DFT results

We ran DFT-PBEsol on the (110) facet of cubic Mg2NiAg intermetallic (No. 225) (6.7-Å-thick slab) and found that its electron work function is 4.08 eV.
When an ultrathin sheet of orthorhombic VSe2 (vanadium diselenide) (No. 64) (thickness of 4 layers) is calculated with rVV10, the electron work function is 5.47 eV. Experimentally, VSe2 (P-3m1) has a work function of 5 eV (film, 1 layer, 300 K, synchrotron photoemission).
When the (100) facet of tetragonal TiV3 intermetallic (No. 129) (4.5-Å-thick slab) is calculated with DFT-r2SCAN, the electron work function is 3.61 eV.
When the (001) surface of VMo2 (C2/m) (8.7 Å film) is calculated with DFT-PBEsol, the electron work function is 4.64 eV.
We ran DFT-PBEsol on the (001) facet of cubic ReSeTe (No. 216) (10.2-Å-thick slab) and found that its electron work function is 4.60 eV.
When the (11-20) surface of Sc2SnN (P63/mmc) (8.2 Å film) is calculated with DFT (LDA), the electron work function is 3.42 eV.
We ran HSE12s on the (010) facet of orthorhombic iron arsenide Fe5As (No. 65) (11.8-Å-thick slab) (remark: doubtful) and found that its electron work function is 4.46 eV.
When the (101) surface of SmB2C2 (P4/mbm) (7.6 Å film) is calculated with DFT-PBEsol, the electron work function is 3.19 eV.
When the (100) surface of PtNi3Al4 (I4/mmm) (4.1 Å film) is calculated with DFT-HSE06, the electron work function is 4.83 eV.
When the (110) facet of tetragonal Mg3Sc4Al intermetallic (No. 123) (9.9-Å-thick slab) is calculated with DFT (LDA), the electron work function is 3.41 eV.
When the (10-10) facet of trigonal Sc2Pd3Al intermetallic (No. 164) (11.7-Å-thick slab) is calculated with r²SCAN+D3(BJ), the electron work function is 3.83 eV.
We ran HISS on the (10-10) surface of MgHfSn2 (R-3m) (5.7 Å film) and found that its electron work function is 3.87 eV.